Calculations on MoCrBi4 (C2) with revTPSS yield a magnetic moment of 0.00 μB/atom.
With GFN1-xTB (tight binding), we obtain for β-Si3N4 (P63/m) (-0.75% uniaxial strain along [0001]) a volume of 11.3 Å³/atom. In the lab, unstrained Si3N4 (P63/m) shows a volume of 10.39 Å³/atom (200 K, diffraction).
With GGA-PBEsol, we obtain for Pb3HfSn2O9 (Cmmm) a calculated band gap of 2.59 eV.
Calculations on Bi2Te3-type In2Te3 (R-3m) with rev-vdW-DF2 (remark: doubtful: it includes the strain energy of another functional's geometry) yield a formation energy of -0.24 eV/atom. In experiments on In2Te3 (F-43m), the formation enthalpy is -191.6 kJ/mol (298.15 K).
With GGA-PBEsol, we obtain for CsTlOs4O12 (I-4m2) a formation energy of -1.18 eV/atom.
Calculations on TaMoGeSi3 (Amm2) (under biaxial strain of -1.5% in the (001) plane) with GGA-PBE yield a density of states within about 0.2 eV of the Fermi level of 0.265 states/eV per atom.
Calculations on Mg3Zn3Al4N8 (C2) (uniaxially strained by +3% along [010]) with GGA-PBEsol (remark: doubtful) yield a hole mass (harmonic mean over directions) of 1.197 m_e.
Calculations on SnS (Pnma) (under biaxial strain of -1.5% in the (100) plane) with GGA-PBEsol yield a volume of 22.9 Å³/atom. Experiment gives unstrained SnS (Pnma) a volume of 24.19 Å³/atom (diffraction).